PBE run on Cs2RbAgF6 (Fm-3m, cubic), neutral antisite Cs on the Rb sublattice, vs. pure elements, 40 atoms/cell finished: formation energy = 0.2 eV
PBE run on Fe3Co2Ni (P4/mmm, tetragonal), Cu-on-Fe substitution (8-fold site), doped with 16.7% copper and biaxially strained by -3% in the (001) plane finished: lattice constant a = 2.780 Å, mean distance from the doped site to its 8 nearest neighbours = 2.484 Å, change in volume per atom = -1.064 %
MACE-MPA-0 (machine-learned potential) run on ordered In0.5Al0.375Ga0.125P (P3m1, trigonal) finished: bulk modulus = 78 GPa
rev-vdW-DF2 run on CdSiCl6 (R3), sheet, 1 layer finished: formation energy = -1.1 eV per atom
SCAN run on SnSi5Ge5C (Pm, monoclinic) (remark: doubtful: it includes the strain energy of another functional's geometry) finished: energy of mixing from SnSi5Ge6 and SnSi5C6 in the Pm structure = 177.1 meV/atom
WC run on SrCu2Sb2(110) surface (P4/nmm, tetragonal), 9.0 Å thick finished: work function = 3.9 eV
HSE06@PBE run on beta-NaFeO2-type MgSiN2 finished: computed smallest direct gap = 6.010 eV [experimental value: MgSiN2 (Pna21): smallest direct gap 6.35 eV (film, optical transmittance)]
PBEsol run on body-centered cubic Nb(110) surface, 14.0 Å thick finished: density of states within about 0.2 eV of the Fermi level = 1.434 states/eV per atom
PBE run on ordered Mg0.5Zn0.5O(11-20) surface (P3m1, trigonal), 8.2 Å thick finished: electron affinity = 3.7 eV
r2SCAN run on Mo2AsP (Pmn21), (100) surface, 9.9 Å film finished: density of states within about 0.2 eV of the Fermi level = 0.596 states/eV per atom
LDA run on H2CdO2 (P-3m1), neutral O interstitial, under -1.6% of biaxial strain in the (0001) plane (on the ordered crystal's own axes), 45-atom cell, from the pure elements (remark: doubtful: it includes the strain energy of another functional's geometry) finished: formation energy = 0.3 eV
SevenNet-l3i5 (machine-learned potential) run on Mg4AgAu3 (Im-3m, cubic) finished: bulk modulus = 78 GPa